First-principles data

Crystal  Symmetry  Case  experimental value  Method  Remark  Result
ScZnTlC₂  P4̄m2  pressure: 5 GPa  -  PET-OMAD-S (machine-learned potential)  -  V/N 15 Å^3/atom
MoSSe  P6₃mc  +0.8% [11̄00] uniaxial strain  MoSSe (P3m1): highest zone-centre phonon = 442 cm⁻¹ (film, 1 layer, 10 K, Raman)  PBE+D3(BJ)  without LO-TO splitting  highest Γ-point phonon frequency 436 cm⁻¹
V₃MoSe₈  P6̄m2  -  -  rVV10  -  ΔEf -0.6 eV/atom
GeBiSbTe₄  -  two-dimensional crystal, under an in-plane biaxial strain of +1%  -  HSE06@PBE  -  calculated Eg 0.7 eV
Zn₂CdO₃  Cmc2₁  +2% equibiaxial strain in (001)  -  PBE  -  longest center-to-vertex distance in the O coordination polyhedron 2.279 Å; strain component in the direction normal to (001) -2.334 %
Sn₂GeSi  Pmm2  -2% equibiaxial strain in (001)  -  PET-OMat-S (machine-learned potential)  without LO-TO splitting  highest Γ-point phonon frequency 330 cm⁻¹
InAlSb2  R3m  -  -  CHGNet 0.3.0 (machine-learned potential)  -  V/N 33 Å^3/atom
MgLaLuO₄  I4mm  -  -  mBJ  -  effective mass of electrons 1.72 m_e
TaMoSe4  P-6m2  +1.6% uniaxial strain along [11-20], other dimensions held  -  rev-vdW-DF2  -  mean nearest-neighbour (NN) spacing 2.569 Å; shortest Se–neighbor distance in the first coordination shell 2.551 Å; longest center-to-vertex distance in the Se coordination polyhedron 2.598 Å
paraelectric LiNbO₃  -  +3% equibiaxial strain in (0001)  unstrained LiNbO3 (R-3c): a = 5.138, c = 13.499 Å (diffraction); unstrained LiNbO3 (trigonal, R3c): density = 4.64 g/cm³ (X-ray density)  LDA  -  a-axis lattice constant 5.284 Å; unit cell dimension c 13.26 Å; density 4.593 g/cm3; mean nearest-neighbour (NN) spacing 1.990 Å; shortest O–neighbor distance in the first coordination shell 1.979 Å; longest center-to-vertex distance in the O coordination polyhedron 2.034 Å
In₂NAs  R3m  -  -  PBE  -  D(E) averaged from about 0.2 eV below to about 0.2 eV above EF 0.196 states/eV per atom
Sn₆C₅Ge  P3m1  -  -  r2SCAN  doubtful: it includes the strain energy of another functional's geometry  ΔEf 0.7 eV/atom
In2TlAlSb4  P-4m2  -  -  MACE-MPA-0 (machine-learned potential)  without LO-TO splitting  highest Γ-point phonon frequency 275 cm⁻¹
GaAlAs₂  P3m1  +4.5% equibiaxial strain in (0001)  -  PBE  -  V/N 25 Å^3/atom
MgZrTa2O8  Cm  -  -  PBE  -  shortest Mg–neighbor distance in the first coordination shell 2.055 Å; longest center-to-vertex distance in the Mg coordination polyhedron 2.282 Å
Y₂Ag₃CrF₁₂  P3  -  -  r2SCAN  -  calculated band gap on the k-point mesh, which may exceed the true gap (0 if below 0.1 eV) 1.35 eV